Computed values

Compound, Symmetry, System, Method, Remark, Computed VBM–CBM gap [eV], expt.
Sr3Cd, Fm-3m, -, PW91, -, 0.0, -
wurtzite AlP, P63mc, -, LDA, -, 1.8, "AlP (zincblende, F-43m): band gap 2.45 eV (298 K, indirect)"
monoclinic TaScO4, #14, -, LAK, -, 4.3, -
monoclinic Ga6ScLuN8, #12, -, r2SCAN, -, 0.2, -
Janus SnSSe, #156, -1.6% biaxial strain in the (0001) plane, PBEsol+D3(BJ), -, 0.6, "SnSSe (alloy, P-3m1): band gap 1.59 eV (nanostructure, diffuse reflectance)"
SnS, -, "2D slab, -0.75% biaxial strain in its plane", r2SCAN, doubtful: it relaxed to a cell whose proportions differ from the given one's by over 8%, 1.9, -
rhombohedral NbCuO3, #167, -2% biaxial strain in the (0001) plane, HSE06, -, 1.3, unstrained NbCuO3 (C2/m): band gap 2.0 eV (approximate value)
TaRe, P4/nmm, -, optB88-vdW, -, 0.0, -
orthorhombic SnSiO4, #65, on the lattice of SnGeO4, GW (G0W0 from PBE), -, 2.8, -
hexagonal Ge3Si, #187, -3% uniaxial strain along [0001], HSEsol, -, 0.5, -
1T-HfS2, #164, -, PW91+SOC, -, 0.8, band gap 2.0 eV (1T layered)
rhombohedral Hg2Cd2SeTe3, #160, -0.75% biaxial strain in the (0001) plane, PBE, -, 0.0, -
MgSO4, Cmcm, -, PBE0@PBE, -, 8.7, -
tetragonal Nb5Ge3, #140, -, LAK, -, 0.0, "band gap 0 eV (a metal, no gap)"
trigonal Ga3P2As, #156, -, PBE+D3(BJ), -, 1.2, -
tetragonal KHF2, -, +1.5% uniaxial strain along [100], SCAN, -, 7.6, -
hexagonal Pt2SrBaO6, #187, at 2.5 GPa, HSE03, -, 3.1, -
monoclinic Zn5Cd3S5Se3, #8, -, PBE, -, 1.1, -
rhombohedral WSSe, #160, -, r2SCAN+rVV10, -, 1.1, "WSSe (R3m): optical gap 1.77 eV (film, 1 layer, 295 K, micro-photoluminescence peak)"
tetragonal TaLaO4, #115, -, rSCAN, -, 2.4, -
tetragonal InPdSi, #107, on the lattice of AuInSi, PW91, -, 0.0, -
wurtzite CdTe, -, -2% biaxial strain in the (11-20) plane, PBE0, -, 2.2, "CdTe (P63mc): band gap 1.47 eV (film, UV-Vis absorption)"
hexagonal VCrAs2Cl2, #187, +1% uniaxial strain along [11-20], rev-vdW-DF2, -, 0.0, -
Y2Se2Te, I-4m2, -, mBJ, -, 0.9, -
monoclinic W3NbS5Se3, #6, +2.25% biaxial strain in the (001) plane, LDA, -, 0.0, -
orthorhombic Sn2ZnMgO6, #26, -, HSE06@PBE, -, 3.0, -
TaNb3N4, C2, +2.25% shear strain between [100] and [001], HSE06, -, 0.9, -
w-BAs, -, -, HSE06, -, 1.8, "BAs (zincblende, F-43m): band gap 1.82 eV"
In3GaSe4, Pm, -2.4% uniaxial strain along [100], HSE06@PBE, -, 1.1, -
cubic SnAuAg2, #216, -, LDA, -, 0.0, -
PbSnO2, P4mm, +2% uniaxial strain along [001], HSE06@PBE, -, 1.2, -
CdI2-type HfSe2, -, "+1% biaxial strain in the (0001) plane, other dimensions held", vdW-DF2, -, 0.8, "unstrained HfSe2 (CdI2 type, P-3m1): band gap 1.13 eV (indirect, optical absorption)"